Calculated properties

crystal	space group	system	method	remark	result	observed
GeSbS3	R-3	-	DFT-LDA	-	V/N 22.3 Å³/atom	-
zinc lead tin telluride (ZnPb2Sn2Te5)	Imm2	-	HSE06 hybrid DFT	-	calculated bandgap energy 0.00 eV	-
TaNbAsBi	Pmm2	-	PBEsol+DMFT	-	calculated bandgap energy 0.00 eV	-
cesium thallium fluoride (Cs3TlF4)	R3m	-2% biaxial strain in the (0001) plane	optB88-vdW	-	V/N 24.8 Å³/atom	-
barium strontium oxide (Ba2SrO3)	Immm	+3% uniaxial strain along [010], other dimensions held	DD-r2SCANH	-	calculated bandgap energy 4.85 eV	-
ordered Mg0.5Zn0.5O	P4/nmm	+1.5% uniaxial strain along [100]	DFT (PBEsol)	-	lowest zone-centre optic mode frequency (negative when imaginary) 121.0 cm-1; orientation-averaged phonon thermal conductivity at room temperature 12.56 W/(m K); lattice thermal conductivity κ⊥ (normal to c) at room temperature 13.81 W/(m K); c-axis component of the lattice thermal conductivity tensor at room temperature 10.07 W/(m K); directionally averaged lattice thermal conductivity at room temperature without isotope scattering 12.74 W/(m K)	-
AlB3N3As	R3m	-	r2SCAN meta-GGA	-	V/N 8.9 Å³/atom	-
AgNi2VS4	P-42m	+1.2% uniaxial strain along [110]	OFR2	-	magnetization M 0.24 Bohr magnetons per atom	-
Ba2Cu2CoO2Se2	I4/mmm	-	DFT (PBEsol)	-	theoretical density 6.856 g/cm³; mean nearest-neighbour distance 2.350 Å; a-axis length 3.931 Å; cell length c 20.40 Å; mean distance d_avg of the 8 nearest atoms from the Cu site 2.619 Å	-
lanthanum arsenide (La4As)	Pm-3m	-	WC	-	calculated bandgap energy 0.00 eV	-
magnesium metagermanate	P21/m	+1.2% biaxial strain in the (001) plane	SevenNet-0+D3(BJ) (machine-learned potential)	-	lowest zone-centre optic mode frequency (negative when imaginary) 83.23 cm-1	-
B8As7P	P3m1	-	PET-MAD-S 1.6 (machine-learned potential)	-	incompressibility 135 GPa	-
LaCoZn intermetallic	P-6m2	-	r2SCAN meta-GGA	doubtful: a missing or small moment may come from starting with too little spin, or none	lowest zone-centre optic mode frequency (negative when imaginary) 73.86 cm-1	-
N2H8AtCl	F-43m	-	PET-MAD-S 1.6 (machine-learned potential)	-	formation enthalpy -0.55 eV per atom	-
TiIr intermetallic	Cmmm	-	r2SCAN meta-GGA	-	a-axis length 5.937 Å; unit cell dimension b 6.844 Å; cell length c 2.923 Å; theoretical density 13.43 g/cm³; mean nearest-neighbour distance 2.656 Å; average distance from Ti to its 14 nearest neighbors 2.876 Å	-
3R-tungsten disulphide	-	-0.5% uniaxial strain along [11-20]	GFN1-xTB (tight binding)	doubtful: it relaxed to a cell whose proportions differ from the given one's by over 8%	V/N 16.9 Å³/atom	unstrained WS2 (R3m): volume 17.74 Å³/atom (diffraction)
NbSn3S8	P-3m1	-	DFT-LDA	-	V/N 21.3 Å³/atom	-
ScZnAg2 intermetallic	P4mm	-	DFT (PBEsol)	-	V/N 17.2 Å³/atom	-
ordered SrTe0.25Se0.75	R-3m	on the lattice of Ba4TeSe3	HSE06 hybrid DFT	-	calculated min. direct gap 2.670 eV	-
Cs2RbIr3S6	Cm	-	r2SCAN meta-GGA	-	V/N 22.1 Å³/atom	-
AlB2-type MgB2	P6/mmm	-	RPA@r2SCAN	-	formation enthalpy -0.18 eV per atom	formation enthalpy -51.5 kJ/mol (calorimetry)
ordered Ba0.5Sr0.5ZnSn	P-3m1	-	PET-OMat-S (machine-learned potential)	-	lowest zone-centre optic mode frequency (negative when imaginary) 50.15 cm-1	-
radium gallium bromide (RaGa2Br6)	R3	-	rVV10	-	V/N 36.0 Å³/atom	-
tetragonal zirconium oxide	-	-1% uniaxial strain along [001]	DFT (PBEsol)	-	strain energy per atom 1.053 meV atom⁻¹; uniaxial tensile stress (negative in compression) -3.091 GPa	-